formula	space group	system	functional	remark	result	lab value
V10Si6C	P-31m	-	SG4	doubtful: it includes the strain energy of another functional's geometry	formation energy -0.76 eV per atom	-
MgHg2Te3	Imm2, orthorhombic	-	PET-MAD-S 1.6 (machine-learned potential)	-	lowest ω_opt(Γ) (< 0 if imaginary) 18.91 cm^-1	-
Rh5Al3	Cmmm	+1% biaxial strain in the (010) plane	HSE06	-	calculated band-gap energy 0.00 eV	-
Sc4CoCu2Ga	R-3m, rhombohedral	biaxial ε∥ = -1.2%, (10-10) plane	SG4	-	near-Fermi-level density of states (DOS, window half-width ≈ 0.2 eV) 0.638 states/eV per atom	-
Nb2Co3Sn2	R3m	-	BEEF-vdW	doubtful: it includes the strain energy of another functional's geometry	formation energy -0.12 eV per atom	-
Ag9Cu	C2/m	+2% uniaxial strain along [001], other dimensions held	PET-OMat-S (machine-learned potential)	-	strain energy 2.441 meV atom⁻¹; uniaxial tensile stress (negative in compression) 2.149 GPa	-
RuCo3CuAl3	P4mm, tetragonal	-	r2SCAN	-	unit cell dimension a 3.001 Å; lattice constant c 10.95 Å; volumetric mass density 7.117 g cm⁻³; mean nearest-neighbour distance 2.470 Å	-
Hf2GeSiO8	P-4m2	+0.5% biaxial strain in the (001) plane	PBEsol	-	(001) out-of-plane strain -0.508 %	-
Mn2CoIn	F-43m	+2.4% biaxial strain in the (001) plane, other dimensions held	PBEsol+DMFT	-	calculated band-gap energy 0.00 eV	-
C34H22S4	C2/m, monoclinic	at a pressure of 0.5 GPa	CHGNet 0.3.0+D3(BJ) (machine-learned potential)	doubtful: it relaxed to a cell whose proportions differ from the given one's by over 8%	cell volume per atom 10.0 A^3/atom	C34H22S4 (C2/m) at ambient pressure: volume = 11.16 Å³/atom (150 K, diffraction)
CoPd7	Fm-3m, cubic	-	r2SCAN	-	near-Fermi-level density of states (DOS, window half-width ≈ 0.2 eV) 0.955 states/eV per atom; near-EF spin polarization -45.89 %; G_Hill 66.06 GPa; VRH Young's modulus 176.8 GPa; elastic stiffness coefficient c11 237.2 GPa; elastic stiffness coefficient c12 154.1 GPa	-
CoNi2Ga	P4/mmm, tetragonal	biaxial ε∥ = -3%, (001) plane	SevenNet-l3i5 (machine-learned potential)	-	lowest ω_opt(Γ) (< 0 if imaginary) 142.5 cm^-1	-
LaRhNiSnSb	P4/nmm	-	PBEsol	-	cell volume per atom 20.1 A^3/atom	-
Al3SiCP2N	Pm, monoclinic	Pm configuration, 62% heteroatomic pairs	r2SCAN	-	calculated band-gap energy 0.80 eV	-
Mn2Fe3Co2	Cm, monoclinic	-	HSE06	-	calculated band-gap energy 0.00 eV	-
SrCd2Cl6	C2/m, monoclinic	-	LC-ωPBE	-	calculated band-gap energy 10.05 eV	-